Calculated properties

SnCaK$_2$Se$_4$ (space group P2/m, no. 10) | r2SCAN+rVV10 | theoretical E$_g$ 0.29 eV
Ni$_2$Au$_7$ (space group P$\bar{3}$1m, no. 162), -1.5% [1$\bar{1}$00] uniaxial strain, lateral dimensions fixed | r2SCAN+rVV10+SOC | theoretical E$_g$ 0.00 eV
PuCaO$_4$ (space group R$\bar{3}$m, no. 166) | M06-SX (remark: doubtful) | theoretical E$_g$ 0.00 eV
Ca$_2$CdSbBi (space group Cmc2$_1$, no. 36) | revM06 | theoretical E$_g$ 1.92 eV
BiInCs$_2$Br$_6$ (space group Fm$\bar{3}$m, no. 225), +2% biaxial (001) strain at constant perpendicular cell length | evGW0@PBEsol | theoretical E$_g$ 1.99 eV
CdZrF6 (space group Cmme), on the lattice of PbZrF6 | LDA | theoretical E$_g$ 3.77 eV
BiSb$_3$As$_4$Te$_4$ (space group Cm, no. 8), constrained to the BiSb$_3$As$_4$Se$_4$ lattice | rev-vdW-DF2 | theoretical E$_g$ 0.00 eV
TiMnTe4 (space group P-3m1), +1.5% biaxial strain in the (0001) plane | HSE06 | theoretical E$_g$ 0.00 eV
Ge$_5$Si$_8$C (space group R3m, no. 160), -1% equibiaxial strain in (0001) | PBEsol | theoretical E$_g$ 0.00 eV
ordered BaSn$_{0.5}$Ge$_{0.5}$O$_3$ (space group P4/mmm, no. 123), constrained to the Ba$_2$SnPbO$_6$ lattice | HSE06 (remark: doubtful) | theoretical E$_g$ 0.29 eV
Li2MgSn (space group F-43m) | HSE06 (remark: doubtful: the gap is so narrow that the bands may be crossed or inverted) | theoretical E$_g$ 0.11 eV
SnGaBa$_2$P (space group P2$_1$/m, no. 11) | r2SCAN (remark: doubtful: the gap is so narrow that the bands may be crossed or inverted) | theoretical E$_g$ 0.06 eV
ordered Sn$_{1.5}$Si$_{2.5}$GeC$_3$ (space group P3m1, no. 156), +1.6% biaxial (0001) strain at constant perpendicular cell length | HSE06 | theoretical E$_g$ 0.00 eV
BiLa$_4$Mg$_4$P$_3$O$_2$ (space group Amm2, no. 38) | optB86b-vdW | theoretical E$_g$ 0.00 eV
Sc4CuSeS2 (space group P2/m), on the lattice of Y4CuSeS2 | TM | theoretical E$_g$ 0.00 eV
VMn4Mo5 (space group P4/mmm) | PBEsol+SOC | theoretical E$_g$ 0.00 eV
silver gallium disulfide (AgGaS$_2$) (space group P3m1, no. 156), +3% [11$\bar{2}$0] uniaxial strain, lateral dimensions fixed | GW (G0W0 from HSE06) | theoretical E$_g$ 1.72 eV [experimental value: unstrained AgGaS2 (I-42d): band gap = 2.7 eV (77 K, photoluminescence excitation)]
AsSe (space group C2/c), at 3 GPa | rMS-RPBEl | theoretical E$_g$ 0.83 eV [experimental value: AsSe (amorphous) at ambient pressure: optical gap = 2.0 eV (approximate)]
ZrHf$_2$Ge$_2$ (space group P4/mbm, no. 127) | BEEF-vdW | theoretical E$_g$ 0.00 eV
SnTa$_2$HfSe$_8$ (space group P2/m, no. 10) | PBEsol | theoretical E$_g$ 0.00 eV
InRu$_2$Pa (space group Fm$\bar{3}$m, no. 225) | rVV10 | theoretical E$_g$ 0.00 eV
HgRb$_2$Se$_2$ (space group C2/m, no. 12) | HSE06 | theoretical E$_g$ 2.39 eV
ordered Sn$_{0.5}$Ge$_{0.5}$ (space group Amm2, no. 38) | rSCAN | theoretical E$_g$ 0.00 eV
VTlF$_8$ (space group Amm2, no. 38), +2% strain applied along the [001] axis | evGW0@r2SCAN | theoretical E$_g$ 4.60 eV
MgCoV$_2$ (space group F$\bar{4}$3m, no. 216) | LDA | theoretical E$_g$ 0.00 eV
La2Co2ZnCd (space group P-3m1) | HSE06 | theoretical E$_g$ 0.00 eV
Al$_4$Cu$_5$Co (space group P3m1, no. 156) | r2SCAN | theoretical E$_g$ 0.00 eV
Sc$_2$LuLa$_3$O$_9$ (space group P3m1, no. 156), -1% equibiaxial strain in (0001) | HSE06 | theoretical E$_g$ 4.50 eV
AlPd$_3$WMo$_2$Ge$_2$ (space group Pm, no. 6) | HSE06 | theoretical E$_g$ 0.00 eV
C6H18AlCl3N2 (space group Pnma, #62), uniaxial ε_[100] = +2%, ε⊥ = 0 | HSE06+D3 | theoretical E$_g$ 7.32 eV
PdPtBi2O8 (space group P2/m), -1% biaxial strain in the (100) plane | r2SCAN | theoretical E$_g$ 0.00 eV
Ru$_4$Ag$_3$ (space group R$\bar{3}$m, no. 166), -1% equibiaxial strain in (0001) | PBEsol | theoretical E$_g$ 0.00 eV